InAlP<sub>2</sub> (P-4m2), under uniaxial strain of +1% in the [110] direction, other dimensions fixed; PBE (remark: without LO-TO splitting); highest optical phonon frequency at Γ: 395 cm-1
demicheleite-(Cl) (BiSCl) (Pnma), -4.5% uniaxial strain along [010], other dimensions held; CHGNet 0.3.0+D3(BJ) (machine-learned potential) (remark: doubtful: it relaxed to a cell whose proportions differ from the given one's by over 8%); strain energy: 8.925 meV per atom; uniaxial tensile stress (negative in compression): -2.868 GPa
WSTe (P-6m2); PBE (remark: doubtful: it includes the strain energy of another functional's geometry); ΔE<sub>f</sub>: -0.29 eV/atom
LaYTa<sub>2</sub>O<sub>8</sub> (P2), biaxially strained by +1.6% in the (001) plane; PBE; longest Ta–neighbour distance in the first coordination sphere: 2.231 Å; ε<sub>zz</sub> (z normal to the (001) plane): -1.085 %
CdZn<sub>5</sub>S<sub>3</sub>Se<sub>3</sub> (Cm), biaxially strained by -1% in the (001) plane; PBE; calculated E<sub>g</sub>^dir: 1.458 eV
SnGeSi<sub>6</sub> (Cm), biaxially strained by +0.8% in the (010) plane; PBE; strain energy: 1.479 meV per atom; average in-plane stress (σ<sub>xx</sub> + σ<sub>yy</sub>)/2 (tensile > 0): 1.347 GPa
KNbSe<sub>3</sub> (R3m), under 1.5 GPa; PBE; V/N: 27.1 Å³/atom
In<sub>5</sub>AlPSb<sub>5</sub> (Cm), uniaxial [100] strain of +2%; LDA; longest P–neighbour distance in the first coordination sphere: 2.625 Å; strain averaged over the two transverse directions: -0.670 %
Li4PdCdAl2 (R3m); PET-OMAD-S (machine-learned potential); elastic stiffness c44: 24.37 GPa
GaAl<sub>3</sub>O<sub>6</sub> (R3), shear strain of +3% between the [11-20] and [1-100] directions; HSE06@PBE; calculated E<sub>g</sub>^dir: 6.651 eV [measured: GaAl3O6 (alloy, R-3c): band gap 7.88 eV (film, XPS energy-loss onset)]
rhabdophane-type CePO<sub>4</sub>; PBE0; maximum local spin moment: 0.977 Bohr magnetons
Cs<sub>2</sub>Cu<sub>2</sub>TiSe<sub>4</sub> (P4<sub>2</sub>/mcm), under 1 GPa; PBEsol; calculated E<sub>g</sub>^dir: 1.534 eV
ZrTa<sub>2</sub>RuCo (P4/mmm); PBE; magnetic moment: 0.00 μ_B/atom
Sb<sub>2</sub>Te<sub>3</sub>, isolated sheet; TPSS; ionization energy: 5.03 eV
TaWS<sub>4</sub>, isolated sheet, uniaxial strain ε<sub>yy</sub> = +1.5%, y in-plane and ⊥ shortest lattice vector; r2SCAN; electronic density of states near the Fermi level (within about 0.2 eV): 0.349 states/eV per atom; strain energy: 2.776 meV per atom; uniaxial stress (tension positive): 1.930 N/m
Hf<sub>2</sub>ZrTiN<sub>4</sub> (Cm); PET-OMat-S (machine-learned potential) (remark: without LO-TO splitting); highest optical phonon frequency at Γ: 560 cm-1
cuprite (Cu<sub>2</sub>O), biaxially strained by +2.4% in the (001) plane; AM05; V/N: 12.7 Å³/atom [measured: unstrained Cu2O (Pn-3m): volume 12.97 Å³/atom (diffraction)]
WMo (Ama2); SevenNet-l3i5 (machine-learned potential); ΔE<sub>f</sub>: -0.05 eV/atom
MgGe2O4 (Imma); MACE-MPA-0 (machine-learned potential); V/N: 12.1 Å³/atom
InGaAlSb<sub>3</sub> (Imm2), shear strain of +1.5% between the [010] and [100] directions; HSE06@PBE; calculated band gap E<sub>g</sub>: 0.84 eV
Mo (Im-3m); SevenNet-0 (machine-learned potential); G<sub>VRH</sub>: 15.99 GPa; E<sub>VRH</sub>: 46.98 GPa; elastic stiffness c11: 321.0 GPa; elastic stiffness c12: 217.4 GPa; elastic stiffness c44: 5.20 GPa; Poisson's ratio (Voigt–Reuss–Hill average): 0.469 [measured: shear modulus 126 GPa (polycrystal, 293 K), Young's modulus 324 GPa (wire), C11 460 GPa (bcc, single crystal, 298 K), C12 176 GPa (bcc), C44 110 GPa (bcc, single crystal, 298 K), Poisson's ratio 0.31 (293 K)]
perovskite BaSnO<sub>3</sub>, uniaxial [110] strain of -1.5%; PBE+rVV10L; strain energy: 2.533 meV per atom; uniaxial tensile stress (negative in compression): -3.577 GPa
Be<sub>2</sub>NiZnAl<sub>2</sub> (Pm), under 4 GPa; MACE-MPA-0 (machine-learned potential); V/N: 12.6 Å³/atom
BaMnSb<sub>2</sub> (I4/mmm), uniaxial [110] strain of -0.75%; r2SCAN; calculated band gap E<sub>g</sub>: 0.00 eV
antifluorite Na2Se (Fm-3m), +2% uniaxial strain along [001]; LDA; V/N: 24.8 Å³/atom [measured: unstrained Na2Se (Fm-3m): volume 26.31 Å³/atom (diffraction)]
CdSnO2 (P4/nmm); rev-vdW-DF2; unit-cell parameter a: 4.140 Å; lattice constant c: 9.398 Å; ρ<sub>calc</sub>: 5.424 g/cm3; avg. NN distance r<sub>NN</sub>: 2.255 Å
Co<sub>4</sub>GeSi<sub>3</sub> (R3), biaxially strained by -0.75% in the (0001) plane; SevenNet-0 (machine-learned potential); strain energy: 1.258 meV per atom; average in-plane stress (σ<sub>xx</sub> + σ<sub>yy</sub>)/2 (tensile > 0): -2.388 GPa
BiGaSe<sub>2</sub>Te (Cm); optB88-vdW; harmonic mean of the directional hole effective masses: 0.295 m₀
In<sub>3</sub>GaP<sub>4</sub> (P-43m); SevenNet-0 (machine-learned potential) (remark: without LO-TO splitting); highest optical phonon frequency at Γ: 310 cm-1
MoS<sub>2</sub>, isolated sheet, uniaxial strain ε<sub>yy</sub> = -1.6%, y in-plane and ⊥ shortest lattice vector; PBEsol; EA: 4.02 eV
InBaF3 (Pm-3m), on the lattice of LiBaF3; PBE; electronic density of states near the Fermi level (within about 0.2 eV): 0.682 states/eV per atom
BiSbS3 (Cm); PBE+D3(BJ); ΔE<sub>f</sub>: -0.41 eV/atom